HSE06@PBE run on clinopyroxene calcium magnesium disilicate, ε_biax = -2% in the (001) plane finished: theoretical minimum direct band gap = 7.449 eV
PBE run on chalcopyrite lithium indium ditelluride finished: theoretical minimum direct band gap = 1.386 eV; vs measured: band gap 1.46 eV (chalcopyrite)
HSE06@PBE run on tetragonal Cs2Sr2Cl3I3 (#115) finished: theoretical minimum direct band gap = 4.947 eV
HSE06@PBE run on trigonal ordered GaTe0.5Se0.5 (#164), ε_biax = -2% in the (0001) plane finished: theoretical minimum direct band gap = 1.447 eV; vs measured: GaTe0.5Se0.5 (alloy, monoclinic, C2/m): band gap 1.8 eV (nanostructure, photoluminescence)
PBEsol run on LN-type zinc tin trioxide finished: theoretical minimum direct band gap = 1.282 eV; vs measured: band gap 3.4 eV
PBE run on rhombohedral Mg2ZrGeO6 (#146) finished: theoretical minimum direct band gap = 4.274 eV
optB88-vdW run on orthorhombic ordered Zr0.25Ti0.75O2 (#21) finished: theoretical minimum direct band gap = 2.152 eV
PW91 run on wurtzite AlSb (P63mc), +0.8% biaxial strain in the (0001) plane finished: theoretical minimum direct band gap = 0.928 eV; vs measured: unstrained AlSb (F-43m): smallest direct gap 2.22 eV (300 K, optical)
r2SCAN+rVV10 run on Ge2BiAsTe5 (P3m1) finished: theoretical minimum direct band gap = 0.372 eV
GFN1-xTB (tight binding) run on AgCuBr2 (R3m) finished: theoretical minimum direct band gap = 2.131 eV
HSE06@PBE run on BaCaHf2O6 (I-42m), on the lattice of SrCaHf2O6 finished: theoretical minimum direct band gap = 5.999 eV
r2SCAN run on tetragonal SiGe5 (#119) finished: theoretical minimum direct band gap = 0.742 eV